Q: What does PBEsol+D3(BJ) give for C7H5NS5 [P-1, no. 2] (under uniaxial strain of -1.5% in the [100] direction, other dimensions fixed)?
A: The calculated minimum direct energy gap is 1.138 eV.

Q: What does evGW0@r²SCAN give for cristobalite-like GeSe2 [I-42d, no. 122]?
A: The calculated minimum direct energy gap is 3.086 eV.
Measurements on GeSe2 (P21/c) find a band gap of 2.5 eV (crystalline).

Q: What does HSE06 give for MgBe4SSe4 [R3m, no. 160] (+2% biaxial strain parallel to (10-10))?
A: The calculated minimum direct energy gap is 3.558 eV.

Q: What does HSE06+D3 give for C22H18B2 [P21/c, no. 14]?
A: The calculated minimum direct energy gap is 3.034 eV and the hole conductivity effective mass (directional harmonic mean) is 3.173 m0.

Task: estimate the evGW@r²SCAN result for SnSi4C5 [P3m1, no. 156].
Answer: calculated minimum direct energy gap 3.428 eV

Task: estimate the HSE06 result for tetragonal LaVO4 [I41/amd] (+2.25% biaxial strain in the (001) plane, other dimensions held).
Answer: calculated minimum direct energy gap 4.670 eV, energy difference ΔE with respect to the unstrained lattice 9.035 meV atom⁻¹ and average in-plane normal stress (+ tensile, − compressive) 4.239 GPa

Task: estimate the GW (G0W0 from r²SCAN) result for Al2Ga3As5 [Imm2].
Answer: calculated minimum direct energy gap 2.038 eV
As measured, Al0.40Ga0.60As (alloy, F-43m) has a band gap of 1.92 eV (film, 296 K, band-edge photoluminescence peak energy, composition by AES).

Q: What does HSE06 give for Ga8P4As3Sb [P3m1] (-1% uniaxial strain along [11-20])?
A: The calculated minimum direct energy gap is 0.374 eV.

Q: What does GW (G0W0 from r²SCAN) give for Al4Ge4Te3S [Pm, no. 6] (in the Ga4Ge4Te3S lattice)?
A: The calculated minimum direct energy gap is 1.456 eV.

Task: estimate the PBEsol result for MgGaSiN3 [Cc, no. 9].
Answer: calculated minimum direct energy gap 3.608 eV

Q: What does r²SCANh+SOC give for ZrCl2 [Fmm2, no. 42]?
A: The calculated minimum direct energy gap is 2.056 eV.

Task: estimate the vdW-DF-cx result for Lu2Si2O7 [C2/m, no. 12].
Answer: calculated minimum direct energy gap 4.720 eV
In experiments on Lu2Si2O7 (C2/m), the optical gap is 7.15 eV (10 K, exciton peak in synchrotron VUV luminescence excitation).